Computed values

Within hybrid DFT (HSE06), AuRb2CsF4 [Imm2, orthorhombic] is found to have a calculated band-gap energy of 2.74 eV.
strontium zincate [Pnma, orthorhombic] was studied in DD-RSH-CAM+SOC, where its calculated band-gap energy equals 5.41 eV. When SrZnO2 (Pnma) is measured, the band gap is 3.95 eV (nanostructure, optical absorption edge).
MnAlSi [I4mm] was studied in hybrid DFT (HSE06), where its calculated band-gap energy equals 2.09 eV.
Within HISS, PbSr2S3 [P-3m1, trigonal] is found to have a calculated band-gap energy of 3.08 eV.
CdSrSi [P63/mmc, hexagonal] was studied in optB86b-vdW, where its calculated band-gap energy equals 0.00 eV.
Within hybrid DFT (HSE06), AlIn2PAs2 [P3m1, trigonal] is found to have a calculated band-gap energy of 1.29 eV.
Al3GaAsSb3 [Amm2, orthorhombic] (under 2 GPa pressure) was studied in PBE0, where its calculated band-gap energy equals 1.25 eV.
ordered Mg0.25Zn0.75S [Amm2, orthorhombic] was studied in hybrid DFT (HSE06), where its calculated band-gap energy equals 3.60 eV. In experiments on Mg0.25Zn0.75S (alloy, P63mc), the band gap is 3.95 eV (film, 300 K, optical transmission).